Computed values

compound, symmetry, case, theory, remark, result, expt.
Sc2Te3 (scandium telluride), "R-3c, rhombohedral", -, r2SCAN, -, elastic modulus C13 38.99 GPa; elastic modulus C33 86.50 GPa; elastic modulus C44 32.98 GPa; Poisson's ratio (Hill) 0.284; polycrystalline P-wave velocity 4.108 km s⁻¹; S-wave velocity of the polycrystalline material 2.256 km s⁻¹, -
ordered Mg0.75Zn0.25Se0.25Te0.75, "Pm, monoclinic", -, PBEsol, -, electron band mass 0.15 m₀, -
SrMg2P2 (strontium magnesium phosphide), "P-3m1, trigonal", +2.4% axial strain in the [0001] direction, r2SCAN, -, average volume per atom 23.5 Å^3/atom, -
NiSi2P3, "Imm2, orthorhombic", +2% axial strain in the [100] direction, PBEsol, -, "density of states within about 0.2 eV of the Fermi energy 0.262 states/eV per atom; E(ε) − E(0) 2.810 meV atom⁻¹; uniaxial stress (+ tensile, − compressive) 2.457 GPa", -
MgIn2SnAs4 (magnesium indium tin arsenide), "I-42m, tetragonal", -, HSE06, -, lowest optical phonon frequency at Γ (imaginary shown as negative) 62.26 cm⁻¹, -
Ag2RhCu, P4mm, on the lattice of Ir2RhCu, PBEsol, -, ρ(300 K) 11.6 μΩ·cm, -
ZnSr2Se2F2, "P-4m2, tetragonal", -, PBEsol, -, elastic modulus C33 76.38 GPa; elastic modulus C44 37.88 GPa; Poisson's ratio (Hill) 0.264; polycrystalline P-wave velocity 4.461 km s⁻¹; S-wave velocity of the polycrystalline material 2.525 km s⁻¹; θD^el 306.9 K, -
BaPtBiO6 (barium platinum bismuth oxide), "P312, trigonal", +1% axial strain in the [11-20] direction, r2SCAN, -, unit-cell edge length a 5.437 angstrom; unit-cell edge length c 5.748 angstrom; crystal density 7.138 g cm⁻³; average nearest-neighbor distance 2.069 angstrom; minimum first-shell distance around Ba 2.682 angstrom; distance from Ba to its farthest first-shell neighbor 2.693 angstrom, -
Ga2Al2N3P, Cmm2, -, MACE-MPA-0 (machine-learned potential), without LO-TO splitting, highest phonon wavenumber at q = 0 (without LO–TO splitting) 543 cm⁻¹, -
CaGeO3, "R-3, rhombohedral", -, rigid-ion Morse (force field), -, average volume per atom 11.6 Å^3/atom, CaGeO3 (Pnma): volume = 10.32 Å³/atom (diffraction)
LiAgGa2S4 (lithium silver gallium sulfide), "I-42m, tetragonal", -, PET-OMat-S (machine-learned potential), -, elastic modulus C44 27.42 GPa; highest zone-center phonon frequency of the computed cell 378.3 cm⁻¹; Poisson's ratio (Hill) 0.304; polycrystalline P-wave velocity 4.716 km s⁻¹; S-wave velocity of the polycrystalline material 2.502 km s⁻¹; θD^el 301.2 K, -
W2Mo4RuCu, Pmmm, -, optPBE-vdW, -, density of states within about 0.2 eV of the Fermi energy 1.146 states/eV per atom, -
LiNbO2 (lithium niobium oxide), "P63/mmc, hexagonal", -, PBEsol, -, computed bandgap 1.66 eV, -
Rb2AsI5, "I4mm, tetragonal", -, MACE-MPA-0 (machine-learned potential), without LO-TO splitting, highest phonon wavenumber at q = 0 (without LO–TO splitting) 219 cm⁻¹, -
Al2PdIr2FeTi2, "P-4m2, tetragonal", -1% equibiaxial strain in (001), HSE12s, doubtful, average volume per atom 14.1 Å^3/atom, -
Ti2Ru4NiAl3, P4mm, -, PET-OMat-S (machine-learned potential), -, lowest optical phonon frequency at Γ (imaginary shown as negative) 69.93 cm⁻¹, -